RaGe6N8 [Imm2, no. 44] | DFT (r2SCAN) | mean free path above which phonons carry half of the heat at 300 K (Boltzmann transport, r²SCAN) 31.3 nm | lattice contribution to the thermal conductivity at 300 K (directional average, single isotope per element, r2SCAN + BTE) 11.07 W/(m K) | 4ph scattering rate Γ_4ph normalised by the total rate for heat-carrying modes at 300 K (BTE with r2SCAN force constants) 9.1 %
Zr-Cr compound ZrCr2 [Cmcm, no. 63] | r2SCAN, with independent particles | imaginary refractive index k of the film at 193 nm 2.22 | n_film(193 nm) 1.04
Sr-Pt-Cd compound SrPt2Cd4 [P4_2/mnm, no. 136] | r2SCAN+rVV10 | average volume per atom 21.5 A^3/atom [observed: volume = 21.71 Å³/atom (293 K, diffraction)]
Cs4Pt3Hg10 [I4/mmm] | DFT (r2SCAN) | modulus of rigidity 10 GPa | modulus of elasticity in tension 28 GPa